DFT results

## FeSi-type cobalt monosilicide, uniaxially strained by -2.4% along [110]
DFT (PBEsol) results
remark: without LO-TO splitting
ω_max(Γ): 453 cm⁻¹
measured: unstrained CoSi (P213): highest zone-centre phonon 420 cm⁻¹ (single crystal, infrared reflectivity)

## Heusler FeCo2Ge [Fm-3m], +0.8% uniaxial strain along [111]
MACE-MPA-0 (machine-learned potential) results
energy difference ΔE with respect to the unstrained lattice: 0.781 meV atom⁻¹
σ (uniaxial, tension positive): 2.625 GPa

## CdYZn4 [P6/mmm]
HSE06 hybrid DFT results
formation energy: -0.27 eV/atom

## Al₅P₂As₂Sb [Imm2], 6 GPa
r2SCAN meta-GGA results
largest P–ligand distance in the first coordination shell: 2.350 Å
change in cell volume: -6.573 %

## aluminium sulphide [Imm2]
r2SCAN meta-GGA results
density: 2.285 g/cm³
average nearest-neighbor distance: 2.222 Å
cell length a: 3.665 Å
length of lattice vector b: 11.13 Å
c: 5.350 Å
mean first-shell distance ⟨R⟩ for the S site: 2.264 Å
measured: Al2S3 (hexagonal, P63mc): density 2.37 g/cm³

## Pd5ZnP [P4/mmm]
vdW-DF3-opt1 results
near-Fermi-level density of states (DOS, window half-width ≈ 0.2 eV): 0.405 states/eV per atom

## BeCN₂ [I4̄m2]
optB86b-vdW results
electron effective mass m*: 0.77 mₑ

## Zn₃In₂O₆ [R3m], (0001) biaxial strain, ε∥ = +3%, ε⊥ = 0
PET-OMAD-S (machine-learned potential) results
energy difference ΔE with respect to the unstrained lattice: 23.65 meV atom⁻¹
mean in-plane normal stress in the tension-positive convention: 9.233 GPa

## Zr₂NiGe [P2₁/m]
r2SCAN meta-GGA results
remark: without LO-TO splitting
ω_max(Γ): 239 cm⁻¹

## Ti₂S [P6₃/mmc]
AM05 results
V/N: 15.6 Å^3/atom
measured: Ti2S (Pnnm): volume 14.72 Å³/atom (diffraction)

## BaCdO₂ [P3₁21]
DFT-LDA results
relative permittivity εr (electronic contribution, averaged over directions): 4.561
direction-averaged n(0): 2.135
birefringence (ne − no): -0.005

## Si₃GeO₈ [P1]
MACE-MPA-0+D3(BJ) (machine-learned potential) results
formation energy: -2.68 eV/atom

## 1T-hafnium ditelluride, 0.5 GPa
rVV10 results
near-Fermi-level density of states (DOS, window half-width ≈ 0.2 eV): 0.272 states/eV per atom
average band velocity magnitude at EF: 4.006 10⁵ m/s

## MgLaCu₂ [Fm3̄m]
r2SCAN meta-GGA results
near-Fermi-level density of states (DOS, window half-width ≈ 0.2 eV): 0.816 states/eV per atom
average band velocity magnitude at EF: 4.184 10⁵ m/s

## Zr₄InGa [C2/m]
optB88-vdW results
formation energy: -0.29 eV/atom

## silver fluoroborate [Cmcm]
HSE06 hybrid DFT results
theoretical minimum direct band gap: 5.449 eV

## M-yttrium tantalate [C2/c]
DFT-LDA results
remark: doubtful: it includes the strain energy of another functional's geometry
formation energy: -3.65 eV/atom
measured: formation enthalpy -2067 kJ/mol (powder, 298 K, oxide melt solution calorimetry)

## RbSrSbCl₆ [P312]
DFT (PBEsol) results
theoretical minimum direct band gap: 3.569 eV

## Zr₂TaRh [P4/mmm]
r2SCAN meta-GGA results
density: 10.22 g/cm³
average nearest-neighbor distance: 2.880 Å
cell length a: 3.296 Å
c: 6.973 Å
average distance from the Zr site to its 14 nearest neighbors: 3.103 Å

## Ni₄GaAlSn₂ [Pmmm]
BLYP results
near-Fermi-level density of states (DOS, window half-width ≈ 0.2 eV): 0.294 states/eV per atom

## In₄NAs₃ [P3m1], 1.5 GPa
r2SCAN meta-GGA results
V/N: 24.5 Å^3/atom

## Sr2AsCl [R-3m]
DFT-LDA results
electron effective mass m*: 0.39 mₑ

## CaSr3S4 [P4/mmm]
r2SCAN meta-GGA results
density: 3.363 g/cm³
average nearest-neighbor distance: 2.937 Å
cell length a: 4.226 Å
c: 11.93 Å
average distance from the Ca site to its 6 nearest neighbors: 2.960 Å

## molybdenum diarsenide [Fd3̄m]
rev-vdW-DF2 results
frequency of the lowest Γ-point optical mode (negative values denote imaginary frequencies): 36.63 cm⁻¹

## Cd₃STe₂ [C2]
DFT (PBEsol) results
remark: doubtful: it relaxed to a cell whose proportions differ from the given one's by over 8%
formation energy: -0.36 eV/atom

## GaAl4Sb5 [I-4]
DFT (PBEsol) results
theoretical Eg: 1.05 eV
measured: Al0.8Ga0.2Sb (alloy, F-43m): band gap 1.49 eV (300 K, cast ingot, p-type 8.6e17 to 2.8e18 cm-3, optical)

## CdHgS₂ [P3m1], (3,3) superlattice
DFT (PBEsol) results
mean κ_lat (T = 300 K): 2.163 W/m·K
in-plane (⊥ c) lattice thermal conductivity at room temperature: 2.541 W/m·K
average κL at room temperature (isotopically pure): 2.207 W/m·K

## Co₃IrSb₄TeSe₃ [R3]
vdW-DF results
directionally averaged hole effective mass (harmonic mean): 0.397 mₑ

## chalcopyrite copper aluminium diselenide
DFT (PBEsol) results
formation energy: -0.61 eV/atom

## CaGa₆ [P4/mmm]
optPBE-vdW results
V/N: 21.0 Å^3/atom

## BaSrPd₂As₂ [P3̄m1]
HSE06 hybrid DFT results
formation energy: -1.10 eV/atom

## Ti₄PdAg₃ [P4/mmm], fixed Sc₄PdAg₃ cell
DFT (PBEsol) results
net magnetic moment μ: 0.49 μB per atom